Computed values

Task: estimate the r²SCAN+rVV10 result for FePS₄ (I222).
Answer: E_form -0.3 eV atom⁻¹

Q: What does r2SCAN meta-GGA give for LuMg₃ (R-3m)?
A: The E_form is 0.0 eV atom⁻¹.

Task: estimate the PBE0 result for Cs₂PbZnF₆ (Fm-3m).
Answer: magnetic moment 0.0 Bohr magnetons per atom

Q: What does r2SCAN meta-GGA give for KMn2Zn2As3 (Pmma)?
A: The magnetic moment is 0.0 Bohr magnetons per atom.

Q: What does r2SCAN meta-GGA give for Sb₂C₆AsF₉ (Pm)?
A: The mass density is 3.57 g cm⁻³, the E_hull (compound itself excluded from the hull) is 25 meV atom⁻¹, the cohesive energy is 5.00 eV atom⁻¹ and the D(EF) is 0.00 per eV per atom.

Task: estimate the r2SCAN meta-GGA result for BaMnRuH₆ (Cc).
Answer: E_form -0.4 eV atom⁻¹

Q: What does HSE06 hybrid DFT give for LiSiBO₄ (I-4)?
A: The calculated minimum vertical gap between the valence and conduction bands is 9.10 eV.

Q: What does r2SCAN meta-GGA give for α-Al₂O₃ (R-3c)?
A: The average volume per atom is 8 Å³ per atom.
Measurements on it find a volume of 8.50 Å³/atom (diffraction).

Q: What does DFT (PBE) give for CrF₄ (P4₂/mnm)?
A: The E_form is -2.4 eV atom⁻¹.
In the lab, CrF4 (phase not stated) shows a formation enthalpy of -2.58 eV/atom (298 K).

Task: estimate the HSE06 hybrid DFT result for CaScMoO₄ (Imma).
Answer: site magnetic moment (max.) 1.68 Bohr magnetons, saturation magnetic polarisation Js 0.00 T and energy advantage of parallel spin alignment over the best alternative arrangement -60 meV per magnetic atom

Q: What does r2SCAN meta-GGA give for LaFeO₄ (I4₁/amd)?
A: The magnetic moment is 0.0 Bohr magnetons per atom.

Task: estimate the HSE06 hybrid DFT result for BaSc₂ZrSe₆ (P312).
Answer: calculated energy band gap 1.7 eV

Task: estimate the r²SCAN+U+rVV10 result for CdI2-type VI₂ (P-3m1).
Answer: mass density 5.18 g cm⁻³
In experiments on VI2 (P-3m1), the density is 5 g/cm³ (273 K).

Task: estimate the r2SCAN meta-GGA result for La₂GaGe₂ (P4/mbm).
Answer: bulk modulus B 60 GPa

Task: estimate the r²SCAN+rVV10 result for Ba₂SnCl₆ (P31m).
Answer: average volume per atom 27 Å³ per atom

Task: estimate the r2SCAN meta-GGA result for AcGe (Cmcm).
Answer: mass density 8.23 g cm⁻³, E_hull (compound itself excluded from the hull) 50 meV atom⁻¹, cohesive energy 4.49 eV atom⁻¹ and D(EF) 0.62 per eV per atom

Q: What does r²SCAN+rVV10 give for AgPbCl₃ (R3c)?
A: The E_form is -1.1 eV atom⁻¹.

Task: estimate the r2SCAN meta-GGA result for ScPtAs (P6₃mc).
Answer: E_form -1.2 eV atom⁻¹

Task: estimate the r²SCAN+U result for Cr₃NbO₈ (P2).
Answer: site magnetic moment (max.) 2.25 Bohr magnetons, saturation magnetic polarisation Js 0.68 T, spin polarization ratio at the Fermi energy (absolute value) 100 % and energy advantage of parallel spin alignment over the best alternative arrangement 10 meV per magnetic atom

Q: What does r2SCAN meta-GGA give for TaFeB (P-62m)?
A: The mass density is 12.49 g cm⁻³, the E_hull (compound itself excluded from the hull) is 32 meV atom⁻¹, the cohesive energy is 6.84 eV atom⁻¹ and the D(EF) is 0.39 per eV per atom.

Q: What does DFT (PBE) give for HfMo2 (P63/mmc)?
A: The bulk modulus B is 195 GPa.

Task: estimate the r²SCAN+rVV10 result for post-aragonite CaCO₃ (Pmmn).
Answer: E_form -2.4 eV atom⁻¹
Experimentally, CaCO3 (calcite, R-3c) has a formation enthalpy of -1206.9 kJ/mol (298 K).

Q: What does r2SCAN meta-GGA give for Co2NiGe2 (P-6m2)?
A: The average volume per atom is 13 Å³ per atom.

Task: estimate the DD-r²SCANH with spin-orbit coupling result for SrAs₂O₆ (P6₃/mcm).
Answer: calculated energy band gap 7.2 eV

Task: estimate the r²SCAN+rVV10 result for Li₄CuAlSe₄ (P-1).
Answer: E_form -1.1 eV atom⁻¹

Task: estimate the r²SCAN+rVV10 result for Cs₂MnSnTe₄ (Fddd).
Answer: modulus of rigidity 6 GPa and Young's modulus E 16 GPa

Q: What does r2SCAN meta-GGA give for Y₃NiAl₂Si₃ (Amm2)?
A: The average volume per atom is 19 Å³ per atom.

Task: estimate the DFT (PBE) result for Ti₂CoAl (Fm-3m).
Answer: average volume per atom 15 Å³ per atom

Q: What does r2SCAN meta-GGA give for La₂SeS₂ (Pnma)?
A: The average volume per atom is 26 Å³ per atom.

Q: What does r²SCAN+rVV10 give for RbSc₂NTe₂ (P4/mmm)?
A: The average volume per atom is 26 Å³ per atom.

Q: What does DFT (PBE) give for Rb₃Fe₂O₃(PO₄) (Cm)?
A: The calculated energy band gap is 1.8 eV.

Q: What does r2SCAN meta-GGA give for Pr5Ru3Al2 (I213)?
A: The modulus of rigidity is 31 GPa and the Young's modulus E is 82 GPa.